DFT results

Compound & Symmetry & Case & Functional & Remark & Result & measured \\
\hline
KHBr$_2$ & C2/c, monoclinic & - & DFT-PBEsol & - & conduction-band effective mass 0.39 mₑ & - \\
Nb$_2$VCu & Ama2, orthorhombic & - & DFT-r2SCAN & - & calculated density 8.049 g/cm³; mean distance to the closest neighbouring atom 2.554 angstrom; lattice parameter along the a axis 5.035 angstrom; lattice constant b 7.030 angstrom; c lattice constant 7.001 angstrom; mean distance d$_{avg}$ of the 12 nearest atoms from the Cu site 2.787 angstrom & - \\
Cs$_3$RbN$_6$Br$_2$ & P4, tetragonal & - & SCAN+rVV10 & - & E$_{form}$ -0.90 eV atom⁻¹ & - \\
Ga$_3$Al$_2$AsSb$_4$ & Imm2, orthorhombic & - & PET-OMat-S (machine-learned potential) & - & mean atomic volume 28.8 Å³ per atom & - \\
LaCu$_4$In & F-43m, cubic & (001)-plane biaxial strain: +1% & PET-OMat-S (machine-learned potential) & - & lowest Γ-point phonon frequency excluding acoustic modes (imaginary reported as negative) 96.92 cm^-1 & - \\
Ga$_5$AlP$_4$As$_2$ & P3m1, trigonal & [11-20] axis strained uniaxially by +2% & DFT (LDA) & - & mean atomic volume 21.0 Å³ per atom & - \\
ScTiFe4 & F-43m & - & AM05 & doubtful & net spin moment 0.91 μB per atom & - \\
RbInF2Cl2 & P4/mmm & on the lattice of CsInF2Cl2 & DFT-r2SCAN & - & absorption edge at α = 10 μm⁻¹ 5.511 eV; spectral reflectance at 589 nm 5.465 %; refractive index n (λ = 589 nm) 1.610; extinction coefficient at 589 nm 0.000; refractive index n (λ = 193 nm) 1.755; extinction coefficient at 193 nm 0.337 & - \\
PtTeCl$_2$ & P-1, triclinic & - & rev-vdW-DF2 & doubtful & bulk modulus B 41 GPa & - \\
AlSc$_2$Ga$_2$N$_5$ & R-3m, rhombohedral & - & DFT-r2SCAN & - & lowest Γ-point phonon frequency excluding acoustic modes (imaginary reported as negative) 98.50 cm^-1; lattice thermal conductivity perpendicular to the c axis at room temperature 8.872 W m⁻¹ K⁻¹ & - \\
tetragonal barium peroxide & I4/mmm, tetragonal & (110)-plane biaxial strain: -1.5% & DFT-PBEsol & - & mean atomic volume 15.7 Å³ per atom & unstrained BaO2 (I4/mmm): volume 16.52 Å³/atom (diffraction) \\
hafnium disulphide & C2/m, monoclinic & - & DFT-PBEsol & - & calculated smallest direct gap 1.017 eV & - \\